LaYPd [No. 14] by r²SCAN -> shear modulus 15.3 GPa, Young's modulus E 41.6 GPa, transverse contraction ratio 0.36, volumetric mass density 6.48 g/cm³, B 49.4 GPa, Ranganathan–Ostoja-Starzewski anisotropy index 0.15
La4PTe2S [No. 10] by r2SCAN+rVV10 -> shear modulus 38.2 GPa, Young's modulus E 96.9 GPa, transverse contraction ratio 0.27, volumetric mass density 6.06 g/cm³, B 69.4 GPa, Ranganathan–Ostoja-Starzewski anisotropy index 1.7
NiPt5 [No. 12] by r²SCAN -> shear modulus 77.4 GPa, Young's modulus E 210 GPa, transverse contraction ratio 0.36, volumetric mass density 19.4 g/cm³, B 248 GPa, Ranganathan–Ostoja-Starzewski anisotropy index 0.39
NbRu2Pt [P4/mmm] by r²SCAN -> shear modulus 171 GPa, Young's modulus E 428 GPa, transverse contraction ratio 0.25, volumetric mass density 13.8 g/cm³, B 291 GPa, Ranganathan–Ostoja-Starzewski anisotropy index 0.47
KGaCl4 [No. 52] by r2SCAN+rVV10 -> shear modulus 6.8 GPa, Young's modulus E 17.7 GPa, transverse contraction ratio 0.30, volumetric mass density 2.50 g/cm³, B 14.0 GPa, Ranganathan–Ostoja-Starzewski anisotropy index 1.5
Ba3CoN2F [No. 123] by r²SCAN -> shear modulus 31.1 GPa, Young's modulus E 80.4 GPa, transverse contraction ratio 0.29, volumetric mass density 5.74 g/cm³, B 62.7 GPa, Ranganathan–Ostoja-Starzewski anisotropy index 1.7
C8H8FNO [No. 9] by r2SCAN+rVV10 -> shear modulus 4.8 GPa, Young's modulus E 12.7 GPa, transverse contraction ratio 0.34, volumetric mass density 1.42 g/cm³, B 12.2 GPa, Ranganathan–Ostoja-Starzewski anisotropy index 6.3
Ag6InGa [P4/mmm] by r²SCAN -> shear modulus 21.5 GPa, Young's modulus E 60.0 GPa, transverse contraction ratio 0.39, volumetric mass density 9.78 g/cm³, B 94.3 GPa, Ranganathan–Ostoja-Starzewski anisotropy index 4.0
ordered Ba0.5Ca0.5Te [No. 166] by r2SCAN+rVV10 -> shear modulus 21.7 GPa, Young's modulus E 54.4 GPa, transverse contraction ratio 0.25, volumetric mass density 4.82 g/cm³, B 36.6 GPa, Ranganathan–Ostoja-Starzewski anisotropy index 0.98
YZrAs [No. 139] by r²SCAN -> shear modulus 53.6 GPa, Young's modulus E 135 GPa, transverse contraction ratio 0.26, volumetric mass density 6.36 g/cm³, B 92.4 GPa, Ranganathan–Ostoja-Starzewski anisotropy index 0.60
TmCr2Si2 [No. 139] by r²SCAN -> shear modulus 69.3 GPa, Young's modulus E 170 GPa, transverse contraction ratio 0.23, volumetric mass density 6.63 g/cm³, B 104 GPa, Ranganathan–Ostoja-Starzewski anisotropy index 0.56
Sc3TiIr4 [No. 123] by r²SCAN -> shear modulus 82.2 GPa, Young's modulus E 215 GPa, transverse contraction ratio 0.31, volumetric mass density 12.2 g/cm³, B 187 GPa, Ranganathan–Ostoja-Starzewski anisotropy index 0.20
La3IrGa3Si2 [No. 189] by r²SCAN -> shear modulus 41.7 GPa, Young's modulus E 107 GPa, transverse contraction ratio 0.28, volumetric mass density 7.34 g/cm³, B 79.2 GPa, Ranganathan–Ostoja-Starzewski anisotropy index 1.4
Ca2Ni2Cu [Immm] by r²SCAN -> shear modulus 32.5 GPa, Young's modulus E 84.2 GPa, transverse contraction ratio 0.30, volumetric mass density 4.76 g/cm³, B 68.2 GPa, Ranganathan–Ostoja-Starzewski anisotropy index 0.56
Tb3Ru2Ge3 [Cmcm] by r²SCAN -> shear modulus 58.8 GPa, Young's modulus E 149 GPa, transverse contraction ratio 0.27, volumetric mass density 9.24 g/cm³, B 107 GPa, Ranganathan–Ostoja-Starzewski anisotropy index 0.21
LaYInSn [Amm2] by r²SCAN -> shear modulus 34.6 GPa, Young's modulus E 87.0 GPa, transverse contraction ratio 0.26, volumetric mass density 6.31 g/cm³, B 59.7 GPa, Ranganathan–Ostoja-Starzewski anisotropy index 0.69
BiVO3 [P21/c] by r2SCAN+U -> shear modulus 71.9 GPa, Young's modulus E 190 GPa, transverse contraction ratio 0.32, volumetric mass density 8.51 g/cm³, B 179 GPa, Ranganathan–Ostoja-Starzewski anisotropy index 0.16; vs expt.: BiVO3 (Pm-3m): bulk modulus 165 GPa (synchrotron powder XRD on decompression in a diamond anvil cell)
Ca3Y3Sn4 [No. 38] by r²SCAN -> shear modulus 35.7 GPa, Young's modulus E 87.1 GPa, transverse contraction ratio 0.22, volumetric mass density 4.84 g/cm³, B 51.8 GPa, Ranganathan–Ostoja-Starzewski anisotropy index 0.25
Hf3Mo2Au [No. 123] by r²SCAN -> shear modulus 49.9 GPa, Young's modulus E 136 GPa, transverse contraction ratio 0.36, volumetric mass density 13.8 g/cm³, B 162 GPa, Ranganathan–Ostoja-Starzewski anisotropy index 0.06
Y2FeO5 [No. 62] by r2SCAN+U -> shear modulus 62.9 GPa, Young's modulus E 165 GPa, transverse contraction ratio 0.32, volumetric mass density 4.93 g/cm³, B 149 GPa, Ranganathan–Ostoja-Starzewski anisotropy index 0.13
Ag5Sn [C2] by r²SCAN -> shear modulus 20.6 GPa, Young's modulus E 57.6 GPa, transverse contraction ratio 0.40, volumetric mass density 9.98 g/cm³, B 93.9 GPa, Ranganathan–Ostoja-Starzewski anisotropy index 0.96
Nb2CoZn3 [No. 194] by r²SCAN -> shear modulus 92.7 GPa, Young's modulus E 234 GPa, transverse contraction ratio 0.26, volumetric mass density 8.52 g/cm³, B 163 GPa, Ranganathan–Ostoja-Starzewski anisotropy index 0.01
Ca2Ir2Cu [No. 71] by r²SCAN -> shear modulus 44.4 GPa, Young's modulus E 116 GPa, transverse contraction ratio 0.31, volumetric mass density 8.74 g/cm³, B 95.5 GPa, Ranganathan–Ostoja-Starzewski anisotropy index 1.0
BaCa2RhIn [No. 123] by r²SCAN -> shear modulus 20.1 GPa, Young's modulus E 51.2 GPa, transverse contraction ratio 0.28, volumetric mass density 4.50 g/cm³, B 37.7 GPa, Ranganathan–Ostoja-Starzewski anisotropy index 1.4